Simulation summary

| compound | symmetry | functional | elastic stiffness constant C33 [GPa] | elastic stiffness constant C44 [GPa] | elastic stiffness constant C66 [GPa] | lab value |
|---|---|---|---|---|---|---|
| tetragonal Pb₂CsBr₅ | I4/mcm | rev-vdW-DF2 | 19.0 | 10.6 | 17.3 | - |
| Nb | - | revTPSS | 258 | 23.2 | 23.2 | C44 = 28.73 GPa (bcc, single crystal, 300 K, adiabatic) |
| LiI (lithium iodide) | Fm3̄m | vdW-DF-cx | 43.5 | 15.2 | 15.2 | C44 = 14.15 GPa (295 K, adiabatic constant) |
| AlCr₂C MAX phase | P6₃/mmc | BEEF-vdW | 353 | 130 | 136 | - |
| ZnWO4 | P2/c | PBE+D3 | 276 | 62.7 | 22.7 | - |
| HoMnO₃ (holmium manganese oxide) | P6₃cm | vdW-DF3-opt2 | 334 | 94.1 | 56.7 | - |
| rhombohedral Bi2Se3 | R-3m | r2SCAN0 | 23.1 | 7.9 | 29.4 | - |
| RbTi₂P₃O₁₂ | R3̄c | AM05 | 222 | 79.9 | 50.8 | - |
| cubic perovskite MnKF₃ | - | r2SCAN | 126 | 25.1 | 25.1 | C44 = 27.27 GPa (perovskite, 293 K, sound velocity) |
| ThO2 | Fm-3m | LDA | 386 | 86.3 | 86.3 | C44 = 79 GPa (single crystal, ultrasonic pulse echo) |
| CdI2-type CoBr₂ | - | LDA | 29.7 | 8.8 | 32.2 | - |
| BeAl2O4 | Pnma | BLYP | 476 | 131 | 119 | - |
| B1 SrSe | - | rVV10 | 101 | 20.9 | 20.9 | - |
| rhombohedral B₄C | R3̄m | rev-vdW-DF2 | 521 | 142 | 191 | - |
| Ba₂YCu₃O₇ (barium yttrium copper oxide) | Pmmm | LDA | 200 | 61.4 | 98.2 | - |
| γ′-AlNi₃ | - | PBE | 246 | 132 | 132 | C44 = 125 GPa (quoted from Yoo) |